First-principles data

crystal; symmetry; case; experimental value; functional; result
Pd7In; I4/mmm; -4.5% [001] uniaxial strain, lateral dimensions fixed; -; GFN1-xTB (tight binding); "energy relative to the unstrained cell 16.67 meV/atom; uniaxial stress, positive in tension -7.928 GPa"
HgO; I4/mmm; -; HgO (Imm2): volume = 16.13 Å³/atom (diffraction); rev-vdW-DF2; volume 14.6 Å³ per atom
CaCdNb4O12; C2/m; under uniaxial strain of -0.5% in the [010] direction; -; DFT-HSE06; "longest distance from Nb to its first shell of neighbours 1.988 Å; mean transverse strain 0.182 %"
K3RbPbP2; R3m; -; -; DFT-PBEsol; density of states within about 0.2 eV of the Fermi level 1.019 states/eV per atom